Computed values

SrAl2ZrO6 in I-42m, no. 121, at 5 GPa by MACE-MPA-0 (machine-learned potential) => cell volume per atom 10.2 Å³/atom
akimotoite (MgSiO3) by SevenNet-l3i5+D3(BJ) (machine-learned potential) => cell volume per atom 8.9 Å³/atom; vs experimental value: volume = 8.75 Å³/atom (diffraction)
GaN in P6_3/mmc, no. 194 by AM05 => cell volume per atom 11.2 Å³/atom; vs experimental value: GaN (P63mc): volume = 11.52 Å³/atom (diffraction)
Ba3CaMn4O12 in P-3m1, no. 164 by PBE (remark: not the ground state) => cell volume per atom 12.8 Å³/atom